Computed values

B6 Mn1 Ti2 (R-3m, no. 166)
functional: HSEsol
largest on-site spin moment: 3.428 μB

(001) perovskite barium zirconium trisulfide surface, slab thickness = 10.5 Å
functional: AM05
remark: doubtful: a label or description may not fit the structure that was computed
computed Eg: 0.9 eV
observed: bulk BaZrS3 (Pnma): band gap 1.92 eV (single crystal, 295 K, band-to-band photoluminescence)

cesium dichloroiodate (R-3m, no. 166), Te dopant on an I site, 1 out of 8
functional: DFT (PBEsol)
total spin magnetic moment of the cell: 1 μB
largest on-site spin moment: 0.308 μB

Co2 Ni1 Si6 (I4/mmm, no. 139), neutral antisite Si on the Co sublattice, 45 atoms per supercell, pure elements as reference
functional: r2SCAN meta-GGA
formation energy: 3.0 eV

Al1 Ga2 Li3 O6 (C2/m, no. 12)
functional: DFT (PBEsol)
formation energy per atom: -2.3 eV/atom

Ge2 Hf1 O8 Zr1 (I-4, no. 82)
functional: HSE06@PBE
computed Eg: 5.9 eV

(11-20) S1 Se1 Zn2 surface (P3m1, no. 156), slab thickness = 5.8 Å
functional: HSE06@PBE
ionisation energy: 6.7 eV

Ca1 F4 Mg1 (I4_1md, no. 109)
functional: PET-MAD-S 1.6+D3(BJ) (machine-learned potential)
volume per atom: 13 Å³/atom

Al2 Ba4 Nb1 O12 Ta1 (I4/mmm, no. 139)
functional: MACE-MPA-0 (machine-learned potential)
formation energy per atom: -3.0 eV/atom

Au5Bi (R32)
functional: DFT-LDA
density of electronic states g(E) within roughly 0.4 eV on either side of the Fermi level: 0.310 states/eV per atom

β-trigermanium tetranitride, O dopant on a N site (site 1 of 2), 12.5% O substitution
functional: DFT (PBE)
computed maximum bandgap in the neighbourhood of the Fermi energy: 1.040 eV
computed gap between the highest occupied and lowest unoccupied levels: 0.000 eV

TaWMoN3 (R3), Bi substituting for W, under +0.75% of biaxial strain in the (0001) plane, 1 in 4
functional: DFT (PBEsol)
density of electronic states g(E) within roughly 0.4 eV on either side of the Fermi level: 0.431 states/eV per atom

zinc-blende germanium carbide (F-43m, no. 216)
functional: PBE0
computed maximum bandgap in the neighbourhood of the Fermi energy: 3.138 eV
computed gap between the highest occupied and lowest unoccupied levels: 3.138 eV

(100) Co1 Ge1 Pd1 surface (P4/nmm, no. 129), slab thickness = 3.6 Å
functional: optB88-vdW
density of electronic states g(E) within roughly 0.2 eV on either side of the Fermi level: 1.034 states/eV per atom
spin polarisation near the Fermi level: -62.20 %
largest on-site spin moment: 1.354 μB

(110) B1 Co1 Fe1 surface (Fmmm, no. 69), slab thickness = 5.3 Å
functional: r2SCAN meta-GGA
workfunction: 4.2 eV

magnesium metavanadate (Amm2, no. 38), neutral O vacancy (3-fold site), calculated in a cell of 36 atoms
functional: DFT (PBEsol)
remark: doubtful: the moment doesn't fit the electron count, so bands are partly filled on this k-mesh
total spin magnetic moment of the cell: 1.778 μB
largest on-site spin moment: 0.428 μB

reidite (zirconium(IV) silicate)
functional: MACE-MPA-0 (machine-learned potential)
formation energy per atom: -3.2 eV/atom
observed: ZrSiO4 (zircon, I41/amd): formation enthalpy -2023.8 kJ/mol (298 K)

(001) B1 potassium iodide surface, slab thickness = 10.8 Å
functional: HSE06@PBE
electron affinity (EA): 1.6 eV
observed: KI (Fm-3m): electron affinity 1.1 eV

α-ditantalum carbide (P-3m1, no. 164), B dopant on a C site, 1 out of 9
functional: PET-OMAD-S (machine-learned potential)
energy of substitution: 0.6 eV

C2 Si1 Sn1 (P3m1, no. 156)
functional: PBE+D3
computed maximum bandgap in the neighbourhood of the Fermi energy: 1.234 eV
computed gap between the highest occupied and lowest unoccupied levels: 1.234 eV

(11-20) Ba1 Ca1 S2 surface (R-3m, no. 166), slab thickness = 4.2 Å
functional: DFT (PBEsol)
mean NN distance: 2.714 angstrom
z_max − z_min of the slab's atomic positions: 2.252 angstrom
minimum nearest-neighbour distance: 2.642 angstrom

WSeTe (P-3m1), sheet, 2 layers
functional: r2SCAN+D3(BJ)
mean NN distance: 2.602 angstrom
thickness between the outermost atoms: 10.29 angstrom
mean interlayer distance: 6.819 angstrom

(001) F2 H1 Na3 surface (C2/m, no. 12), slab thickness = 12.7 Å
functional: DFT (PBE)
z_max − z_min of the slab's atomic positions: 11.74 angstrom
minimum nearest-neighbour distance: 2.223 angstrom

lithium titanosilicate (P4/nmm, no. 129), neutral Si vacancy, calculated in a cell of 36 atoms
functional: BLYP
total spin magnetic moment of the cell: 4 μB
largest on-site spin moment: 0.877 μB